Computed values

| Formula | Symmetry | Theory | Volume [Å³ per atom] | measured |
|---|---|---|---|---|
| TaWTcC2N | Amm2 | r2SCAN meta-GGA | 10.3 | - |
| V4Re | I4/m | r2SCAN meta-GGA | 13.4 | - |
| SbAsTe2S | P21/c | HSE06+D3 | 27.5 | - |
| beta′-lithium nickel phosphate | - | r2SCAN+U+rVV10 | 9.5 | LiNiPO4 (Pnma): volume = 9.81 Å³/atom (diffraction) |